Computed values

LaScAl2O6 (Imm2) (+1.6% biaxial strain in the (001) plane) was studied in PBEsol, where its hole mass (harmonic mean over directions) equals 1.185 m_e, its energy relative to the unstrained cell equals 5.518 meV/atom and its mean in-plane stress, positive in tension equals 5.583 GPa. Au3POSe3 (Cm, no. 8) was studied in SevenNet-0 (machine-learned potential), where its formation energy equals -0.3 eV per atom. Rh4CuAl3 (R-3m) (-0.5% uniaxial strain along [1-100]) was studied in SG4, where its density of states within about 0.2 eV of the Fermi level equals 0.372 states/eV per atom. HHgOF (Pmn2_1, no. 31) (at the lattice parameters of HCdOF) was studied in HSE06, where its theoretical band gap equals 1.7 eV. Within vdW-DF-C09, Sn2Mg2SeTe3 (P3m1) (remark: doubtful: the gap is so narrow that the bands may be inverted) is found to have a mean electron effective mass of 0.41 electron masses. Within HSE06@PBE, HgMgTe2 (R3m) is found to have a theoretical band gap of 0.9 eV. Within PBEsol, B20-type MnGe (uniaxial strain ∥ [001]: +3%, transverse dimensions constant) is found to have a mean distance to the nearest neighbour of 2.404 Å, a shortest distance from Ge to its first shell of neighbours of 2.404 Å and a longest distance from Ge to its first shell of neighbours of 2.954 Å. Ti4FeAl5 (P4/mmm, no. 123) was studied in MN15-L, where its density of states within about 0.2 eV of the Fermi level equals 0.717 states/eV per atom. 4H(a)-TaSe2 (+1.5% (0001) biaxial strain) was studied in r2SCAN+D3(BJ), where its volume equals 23 Å³ per atom. Experiment gives unstrained TaSe2 (P63/mmc) a volume of 21.75 Å³/atom (diffraction). ordered Ti2In0.5Ga0.5C (R-3m, no. 166) (at the lattice parameters of Hf4InGaC2) was studied in vdW-DF3-opt2, where its density of states within about 0.2 eV of the Fermi level equals 0.442 states/eV per atom. Within DD-PBE0, NaAg2YCl6 (R3, no. 146) is found to have a theoretical smallest direct gap of 5.236 eV. Within PET-OMAD-S (machine-learned potential), Al4ZrGeS10 (Amm2, no. 38) (+0.5% (100) biaxial strain) is found to have a volume of 21 Å³ per atom.